First-principles data

Q: What does r²SCAN+rVV10 give for C10H8Cl4N2Zn (P-1)?
A: The atomic volume is 12.7 Å3/atom.

Task: estimate the r²SCAN+rVV10 result for Cs3Rb2NpS6 (C2/m).
Answer: atomic volume 33.7 Å3/atom

Q: What does r2SCAN give for Au3CaGe2 (C2/m)?
A: The atomic volume is 19.5 Å3/atom.

Measurements on K2SeBr6 (Fm-3m) find a volume of 30.91 Å³/atom (diffraction).
Task: estimate the r²SCAN+rVV10 result for K2SeBr6 (P4/mnc).
Answer: atomic volume 30.7 Å3/atom

Task: estimate the r²SCAN+rVV10 result for Tl4SeCl2 (I-42d).
Answer: atomic volume 30.1 Å3/atom

Q: What does r2SCAN give for Tl2CeOs3O12 (R-3m)?
A: The atomic volume is 15.6 Å3/atom.

Task: estimate the r²SCAN+rVV10 result for Tl3AsSe4 (Pnma).
Answer: atomic volume 29.7 Å3/atom

Task: estimate the r2SCAN result for Sn4Mg4La3 (Immm).
Answer: atomic volume 27.7 Å3/atom

Task: estimate the r2SCAN result for Co2S3 (R-3c).
Answer: atomic volume 13.9 Å3/atom

Q: What does r²SCAN+rVV10 give for InH4F (C2/c)?
A: The atomic volume is 16.4 Å3/atom.

Measurements on Pd4Ho3Ge4 (Immm) find a volume of 17.97 Å³/atom (diffraction).
Q: What does r2SCAN give for Pd4Ho3Ge4 (Immm)?
A: The atomic volume is 18.4 Å3/atom.

Task: estimate the r²SCAN+rVV10 result for ZnBiKTe3 (P2_1/m).
Answer: atomic volume 34.8 Å3/atom

Q: What does r2SCAN give for InIr4La2Si3 (P-4m2)?
A: The atomic volume is 18.5 Å3/atom.

Task: estimate the r²SCAN+rVV10 result for C10H13AgO2S2 (P-1).
Answer: atomic volume 10.5 Å3/atom

Q: What does r2SCAN give for Ca2AuGa3Al4 (P-4m2)?
A: The atomic volume is 19.8 Å3/atom.

Experimentally, HgAl2Se4 (I-4) has a volume of 24.99 Å³/atom (diffraction).
Task: estimate the r2SCAN result for HgAl2Se4 (Fd-3m).
Answer: atomic volume 23.1 Å3/atom

Task: estimate the r2SCAN result for SnSbO4 (I4_1md).
Answer: atomic volume 12.8 Å3/atom

Task: estimate the r2SCAN result for CdMgS2 (I-42d).
Answer: atomic volume 23.9 Å3/atom

Task: estimate the r2SCAN result for Ca3Zn2Ga3 (Cmcm).
Answer: atomic volume 22.1 Å3/atom

Task: estimate the r2SCAN result for NpScCdO6 (P-31c).
Answer: atomic volume 13.5 Å3/atom

Q: What does r2SCAN give for BaZn2AlGe (Imm2)?
A: The atomic volume is 21.8 Å3/atom.

Task: estimate the r²SCAN+rVV10 result for VCuBaTe3 (Cmcm).
Answer: atomic volume 27.5 Å3/atom

Q: What does r2SCAN give for Li2PmErSe4 (P2/m)?
A: The atomic volume is 23.6 Å3/atom.

Q: What does r²SCAN+rVV10 give for Cs5CuP2 (P63/mmc)?
A: The atomic volume is 38.3 Å3/atom.